Computed values

Q: What does PET-OMat-S (machine-learned potential) give for intermetallic Sc2Cu2Zn3 (C2/m)?
A: The softest optical mode frequency at q = 0 (negative if unstable) is 89.76 cm^-1.

Q: What does hybrid DFT (HSE06) give for a neutral Mo vacancy (V_Mo) (6-fold site) in Mo10Si5P (C2) (supercell size: 32 atoms)?
A: The average DOS within approximately ±0.4 eV of the Fermi level is 0.455 states/eV per atom.

Q: What does DFT (r2SCAN) give for the (001) surface of Nb5C2 (C2/c) (13.6 Å film)?
A: The vacuum work function is 3.4 eV.

Q: What does hybrid DFT (HSE06) give for the (0 1 0) face of beryllium zinc selenide BeZnSe2 (Pmc2_1) (6.6 Å thick film)?
A: The ionization energy is 6.3 eV.

Task: estimate the PET-OMat-S (machine-learned potential) result for Ti2WC2 (R3m).
Answer: G_Hill 129.4 GPa, modulus of elasticity (Hill average) 326.2 GPa, c11 435.4 GPa, c12 117.0 GPa, c13 134.4 GPa and c33 403.4 GPa

Task: estimate the DFT (r2SCAN) result for ordered Ba2.5Sr0.5Ti2O7 (Amm2).
Answer: enthalpy of mixing ΔH_mix from the I4/mmm end members Sr3Ti2O7 and Ba3Ti2O7 5.874 meV per atom

Task: estimate the PET-OMAD-S (machine-learned potential) result for the (001) surface of Au2Al (I41/amd) (5.7 Å film).
Answer: surface formation energy 0.7 J/m^2

Q: What does PBEsol+DMFT give for a (110) film of Mn2FeGe (about 8 Å thick, with V for the outermost Mn)?
A: The max. long-lived d moment (PM state) is 2.567 μ_B and the largest instantaneous d-shell magnetic moment is 2.944 μ_B.

Task: estimate the DFT-PBEsol result for the strontium calcium aluminum oxide SrCaAl2O5 (Cm).
Answer: cell volume per atom 12 Å³ per atom

Q: What does DFT-PBEsol give for a (0 0 1)-oriented intermetallic Au2Ag3 surface (C2/m) (4.5 Å thick film)?
A: The average DOS within approximately ±0.2 eV of the Fermi level is 0.234 states/eV per atom.

Q: What does DFT-PBEsol give for the yttrium manganese silicide YMn4Si2 (Cmmm)?
A: The bulk modulus K is 186 GPa.

Q: What does DFT-PBEsol give for a (10-11)-oriented intermetallic Mo2Ru5 surface (R-3m) (9.3 Å thick film)?
A: The vacuum work function is 4.6 eV.

Q: What does r²SCAN0 give for a Bi-for-S substitution (Bi_S) (site 2 of 3) in CuLa3SiS7 (P6_3) (substituted fraction x = 1/14) (remark: doubtful)?
A: The theoretical widest band gap in the vicinity of the Fermi level is 1.218 eV.

Task: estimate the DFT-PBEsol result for a (1 0 0)-oriented intermetallic MoRuAl4 surface (Cmmm) (9.0 Å thick film).
Answer: theoretical VBM–CBM gap 0.0 eV

Q: What does DFT-PBEsol give for the cobalt thallium selenide Co2TlSe2 (I4/mmm)?
A: The cell volume per atom is 19 Å³ per atom.
In the lab, it shows a volume of 19.73 Å³/atom (diffraction).

Q: What does DFT-PBEsol give for a (110) film of MoPtPd (about 11 Å thick (on the ordered crystal's own axes))?
A: The vacuum work function is 5.2 eV.

Q: What does hybrid DFT (HSE06) give for TlSe-type InKS2 (I4/mcm)?
A: The theoretical VBM–CBM gap is 3.3 eV.

Task: estimate the DFT (r2SCAN) result for Si substituting for Ga in GaAl3Sb4 (Pm) (1 in 4).
Answer: unit-cell parameter a 7.162 Å, b 4.347 Å, lattice parameter c 7.536 Å, mean distance between the dopant and its 4 nearest neighbours 2.649 Å and volume change per atom 0.041 %

Q: What does DFT (r2SCAN) give for the titanium aluminum vanadium carbide TiAlV2C4 (C2/m)?
A: The ΔEf is -0.5 eV per atom.

Q: What does DFT (r2SCAN) give for ordered La3SnTe1.5S0.5 (P-1)?
A: The unit-cell parameter a is 4.561 Å, the b is 9.146 Å and the lattice parameter c is 10.23 Å.

Q: What does SCAN+rVV10 give for neutral antisite Pd on the Cd sublattice (Pd_Cd) in palladium cadmium phosphide Pd5CdP (P4/mmm) (supercell size: 28 atoms)?
A: The average DOS within approximately ±0.4 eV of the Fermi level is 0.479 states/eV per atom.

Task: estimate the DFT (LDA) result for a (0 1 0)-oriented Ca5As4P4 surface (C2/m) (6.0 Å thick film).
Answer: ionization energy 3.5 eV

Task: estimate the DFT (r2SCAN) result for a (0 0 1)-oriented intermetallic Sr2Sn surface (Pnma) (5.0 Å thick film).
Answer: mean distance to the closest neighbouring atom 3.209 Å, extent of the slab's atomic coordinates along the surface normal 2.768 Å and min. internuclear distance 3.209 Å

Task: estimate the DFT (r2SCAN) result for the (1 0 0) face of titanium molybdenum carbide Ti4MoC4 (I4/m) (10.1 Å thick film).
Answer: average DOS within approximately ±0.2 eV of the Fermi level 0.437 states/eV per atom

Q: What does HSEsol give for a sheet of PbFI (P4/nmm) (1 layer)?
A: The CBM depth below vacuum is 4.1 eV.

Q: What does DFT-PBEsol give for the (0 0 1) face of neptunium silicide NpSi (Cmcm) (13.6 Å thick film)?
A: The average DOS within approximately ±0.2 eV of the Fermi level is 2.119 states/eV per atom.

Task: estimate the DFT (r2SCAN) result for a neutral O interstitial in Nb2PtSi2 (C2/m) (30-atom cell) (remark: doubtful: the average over energy may be far from the value at the Fermi level itself, and can even change the other way).
Answer: average DOS within approximately ±0.4 eV of the Fermi level 0.412 states/eV per atom

Task: estimate the HSE06+D3(BJ) result for Bi2Sb4Te9 (P3m1).
Answer: theoretical widest band gap in the vicinity of the Fermi level 0.578 eV and theoretical HOMO-LUMO gap 0.578 eV

Q: What does r²SCAN+D3(BJ) give for Ca4Ag4Te4ICl3 (Cm)?
A: The effective mass of electrons is 0.32 m₀.

Task: estimate the TM result for Bi substituting for Sn (site 2 of 3) in HfSn3S5Se3 (Pm) (1 in 9) (remark: doubtful).
Answer: total spin magnetic moment of the cell 0.499 μ_B and largest local spin magnetic moment μ_spin 0.045 μ_B

Q: What does rVV10 give for Zr substituting for Ta in Ta2W2O11 (R-3m) (1 in 4)?
A: The total spin magnetic moment of the cell is 1 μ_B and the largest local spin magnetic moment μ_spin is 0.225 μ_B.

Task: estimate the DFT-PBEsol result for the (0 1 0) face of lanthanum scandium indium oxide La2ScInO6 (P2_1/c) (11.3 Å thick film).
Answer: CBM depth below vacuum 2.7 eV